First-principles data

When Co<sub>3</sub>Au [Pm-3m, no. 221] is calculated with DFT-LDA, the heat of formation is 0.20 eV per atom.
We ran PET-OMat-S (machine-learned potential) on Ni4GeSi3 [R3] and found that its G<sub>H</sub> is 34.87 GPa, its VRH Young's modulus is 97.65 GPa, its elastic tensor component C<sub>11</sub> is 230.8 GPa, its elastic tensor component C<sub>12</sub> is 130.9 GPa, its elastic tensor component C<sub>13</sub> is 136.2 GPa and its elastic tensor component C<sub>33</sub> is 201.9 GPa.
We ran MACE-MPA-0+D3(BJ) (machine-learned potential) on delafossite silver cobaltite [R-3m, no. 166] and found that its cell volume per atom is 10.7 Å³/atom.
When 6H-carborundum [P6<sub>3</sub>mc, no. 186] (+1.5% biaxial strain in the (0001) plane) is calculated with DFT (PBE), the m<sub>e</sub>* is 0.44 m_0. Experiment gives unstrained SiC (6H, P63mc) an electron mass of 0.61 m_e.
We ran r2SCAN meta-GGA on WMoN<sub>2</sub> [Cc, no. 9] (-1% biaxial strain in the (001) plane) and found that its cell volume per atom is 10.1 Å³/atom.
When YCu<sub>4</sub>Al<sub>8</sub> [I4/mmm, no. 139] (+3% uniaxial strain along [110], other dimensions held) is calculated with DFT (PBE), the D(E) averaged from about 0.4 eV below to about 0.4 eV above E<sub>F</sub> is 0.295 states/eV per atom, the elastic strain energy is 7.333 meV per atom and the uniaxial tensile stress (negative in compression) is 5.000 GPa.
When LaTiAl2O6 [Imm2] is calculated with r2SCAN meta-GGA, the cell volume per atom is 10.2 Å³/atom.
When GeSi<sub>2</sub>O<sub>6</sub> [C2, no. 5] is calculated with PW91, the m<sub>e</sub>* is 0.57 m_0.
We ran PET-MAD-S 1.6 (machine-learned potential) on Ta2Nb2AsP3 [C2] (-3% uniaxial strain along [010]) and found that its cell volume per atom is 16.0 Å³/atom.
We ran optB88-vdW on Pt<sub>2</sub>PdNiGe<sub>4</sub> [Pm, no. 6] and found that its D(E) averaged from about 0.2 eV below to about 0.2 eV above E<sub>F</sub> is 0.315 states/eV per atom.
When Zn2PBr [R3m] (-1% biaxial strain in the (0001) plane) is calculated with PET-MAD-S 1.6+D3(BJ) (machine-learned potential), the lowest zone-centre optic mode frequency (negative when imaginary) is 54.56 1/cm.
When a sheet of TiZr2S6 (+2.4% uniaxial strain in its plane, at right angles to a shortest lattice vector) is calculated with DFT (PBE), the E<sub>vac</sub> − E<sub>VBM</sub> is 6.18 eV.
When C54 titanium disilicide [Fddd, no. 70] (+2.25% biaxial strain in the (001) plane) is calculated with PW91, the D(E) averaged from about 0.2 eV below to about 0.2 eV above E<sub>F</sub> is 0.373 states/eV per atom.
When CaSrNF [R3m, no. 160] (+0.5% biaxial strain in the (0001) plane) is calculated with DFT (PBE), the theoretical direct band gap is 1.954 eV.
We ran PBE+D3(BJ) on InB<sub>2</sub>As<sub>3</sub> [P-6m2, no. 187] (at 4 GPa) and found that its relative volume variation is -6.698 %.
When B20 ruthenium monosilicide (+0.75% uniaxial strain along [001]) is calculated with DFT (PBE), the calculated density is 8.041 g/cc, the mean nearest-neighbour distance is 2.401 Å, the shortest Ru–neighbor distance in the first coordination shell is 2.401 Å, the first-shell Ru bond distance (max.) is 2.908 Å and the mean lateral strain ε<sub>lat</sub> is -0.266 %. Experiment gives unstrained RuSi (cubic, T^4, P213) a density of 8.3 g/cm³.
We ran SevenNet-0 (machine-learned potential) on HfZrO4 [I41/a] and found that its total energy with respect to the Pban structure is 0.470 meV per atom.
When Na2Se [P63/mmc] (at 0.5 GPa) is calculated with DFT (PBE), the m<sub>e</sub>* is 0.17 m_0.
When TlBi [Pm-3m] (at 0.5 GPa) is calculated with DFT (PBEsol), the D(E) averaged from about 0.2 eV below to about 0.2 eV above E<sub>F</sub> is 0.550 states/eV per atom and the average band velocity magnitude at E<sub>F</sub> is 11.63 10⁵ m/s.
We ran DFT (PBEsol) on SnGeSi<sub>2</sub>O<sub>8</sub> [Cmm2, no. 35] (-0.8% biaxial strain in the (100) plane) and found that its cell parameter a is 6.159 Å, its unit-cell parameter b is 6.225 Å, its c lattice constant is 5.728 Å, its calculated density is 5.679 g/cc, its mean nearest-neighbour distance is 1.812 Å and its shortest Sn–neighbor distance in the first coordination shell is 2.007 Å.
When FeB-type YNi (+1.5% biaxial strain in the (100) plane) is calculated with DFT (PBEsol), the cell volume per atom is 19.5 Å³/atom. Experiment gives unstrained YNi (Pnma) a volume of 20.34 Å³/atom (diffraction).
We ran vdW-DF on MgZn<sub>2</sub>O<sub>3</sub> [Imm2, no. 44] and found that its theoretical direct band gap is 1.819 eV. Experiment gives MgZn2O3 (alloy, P63mc) a band gap of 3.99 eV (film, optical transmission).
When MgCoO<sub>2</sub> [Cm, no. 8] (+0.5% biaxial strain in the (100) plane) is calculated with DFT (PBE), the first-shell Co bond distance (max.) is 2.009 Å and the relative change in the (100) interplanar spacing is -0.534 %.
We ran HSE06@PBE on In<sub>3</sub>GaP<sub>3</sub>As [Pmm2, no. 25] (-1.2% biaxial strain in the (001) plane) and found that its theoretical E<sub>g</sub> is 1.18 eV.